- Ni3IrTe8 (space group C2/m): PBEsol+DMFT at 600 K with a fixed double counting magnetic-ion character at the poorer band edge in DMFT, set to 0 if gapless or if a wide band determines the gap 0.00 %
- K2C3O3N3H (space group Cmcm): HSE06 calculated smallest direct gap 5.91 eV; vs expt.: optical gap = 4.94 eV (UV absorption cut-off edge)
- CoF3 (space group C2/c): r²SCAN+U theoretical density 4.01 g/cm^3, signed distance to the hull of all other phases (positive above) -130 meV/atom; vs expt.: CoF3 (hexagonal, R-3c): density = 3.88 g/cm³
- La2In (space group P6_3/mmc), spin polarisation off: r²SCAN V/N 32.8 Å³ per atom